* GeP [P-3m1, trigonal]: RPA@r²SCAN (remark: doubtful: it includes the strain energy of another functional's geometry) formation enthalpy 0.02 eV per atom; vs lab value: GeP (C2/m): formation enthalpy -21 kJ/mol, or -0.109 eV/atom (298.15 K)
* GaAlAsSb [P3m1, trigonal]: r2SCAN (remark: doubtful: two programs disagree under PBEsol) κL,c(300 K) 27.50 W m⁻¹ K⁻¹
* Rb2TlPO4 [Imm2, orthorhombic]: GW (G0W0@r²SCAN) computed direct band gap 5.918 eV
* Ti2Nb4Ni5Ru [I4mm, tetragonal]: PET-OMat-S (machine-learned potential) Debye temperature from elastic constants 323.7 K
* Ca4Zn [I4/m, tetragonal], cell parameters taken from Sr4Zn: r2SCAN mean nearest-neighbour distance 3.385 Å, ⟨d⟩ from the Ca site to its 2 NNs 3.385 Å
* ZnHfN2 [I41/amd, tetragonal]: PBEsol (remark: without LO-TO splitting) highest optical phonon frequency at Γ 577 1/cm
* TiTaV2Ge2 [P4mm, tetragonal]: HSE06 lowest optical phonon frequency at Γ (imaginary shown as negative) 95.79 1/cm
* Rb2VF4 [I4/mmm], -0.5% biaxial strain in the (001) plane: LDA maximum spin magnetic moment on a single atom 2.578 μ_B
* YTaN2O [Ima2, orthorhombic]: DSH+SOC computed bandgap 2.09 eV; vs lab value: YTaN2O (alloy, Pnma): band gap 2.1 eV (diffuse reflectance)
* ThCr2Si2-type LaNi2As2, -1.5% biaxial strain parallel to (001): HSE06 density of electronic states g(E) within roughly 0.2 eV on either side of the Fermi level 0.283 states/eV per atom, E_strained − E_unstrained 5.032 meV per atom, mean biaxial stress (tension positive) -3.160 GPa
* BiMoN3 [Cmcm], -3% biaxial strain in the (001) plane, other dimensions held: r2SCAN (remark: without LO-TO splitting) highest optical phonon frequency at Γ 903 1/cm
* ZnHg3S3Se [R3m, rhombohedral]: PET-OMAD-S (machine-learned potential) atomic volume 24.5 Å3/atom
* Be5Se2Te3 [I-4m2]: r2SCAN atomic volume 20.4 Å3/atom
* Ti4CSb2N [P-3m1, trigonal]: r2SCAN formation enthalpy -0.98 eV per atom
* Zn3Al3SbAs2Se3 [Cm]: PBEsol longitudinal acoustic velocity (polycrystalline average) 4.797 km/s, isotropic aggregate VS 2.635 km/s, Debye temperature from elastic constants 304.9 K
* NbTa2Mo [Fm-3m, cubic], cell parameters taken from NbW2Mo: r2SCAN EPC constant λ 0.660, electronic mean free path at T = 300 K 6.064 nm